Computed values

NaCrSe2, (11-20) film, about 8 Å thick (on the ordered crystal's own axes), with Hg for the outermost Na / GGA-PBE / maximum site-projected spin moment: 2.842 μ_B
RuNi₂AgAl₄ (space group P4/mmm, no. 123), neutral silver vacancy (VAg), 32-atom simulation cell, with respect to the elemental phases / GGA-PBEsol (remark: doubtful: it includes the strain energy of another functional's geometry) / E_form: -0.37 eV
Ga5AlSb6 (space group P3m1), Si substituting for Ga (site 4 of 5), 1 in 15 / r²SCAN (remark: doubtful) / substitutional energy: 1.47 eV
hcp Ir (space group P63/mmc), (11-20) surface, 8.3 Å film / GGA-PBE / average nearest-neighbor distance ⟨dNN⟩: 2.609 Å / geometric slab thickness excluding atomic radii: 6.564 Å / minimum distance between any two atoms: 2.598 Å
Ru (space group Fm-3m, no. 225), cobalt on a lattice site (CoRu), substitution level 1/27 / GGA-PBEsol / unit-cell edge length a: 3.757 Å / mean distance between the dopant and its 12 nearest neighbours: 2.645 Å / change in average atomic volume: -0.822 %
AuCd-type MoPt(100), thickness t = 4.5 Å / GGA-PBE / N(E) within ~0.2 eV of EF: 1.252 states/eV per atom
Mg3Ag2Te4 (space group P-43m), Sb substituting for Te, 1 in 16 / PBE+D3 (remark: doubtful: it includes the strain energy of another functional's geometry) / substitutional energy: 1.78 eV
Hf₂ZrNbO₈ (space group Amm2, no. 38) / PW91 (remark: doubtful) / N(E) within ~0.4 eV of EF: 0.305 states/eV per atom
Ge₄Te₃Se, antimony substitutional on tellurium (SbTe) (site 2 of 2) in a sheet, 16.7% Sb doping / GGA-PBE (remark: doubtful) / vacuum work function: 4.26 eV
3C-SiC(110) (space group F-43m, no. 216), slab thickness 15.4 Å, H-passivated / HSE06@PBE / electron affinity: 3.07 eV
Cu2AlGaO4 (space group P-3m1), (11-20) surface, 7.4 Å film / GGA-PBE / calculated energy gap: 0.87 eV [expt.: bulk CuAl0.5Ga0.5O2 (alloy, R-3m): band gap = 2.84 eV (optical absorption)]
LaAgF₄ (space group R-3m, no. 166) / HSE06@PBE / calculated smallest direct gap: 4.465 eV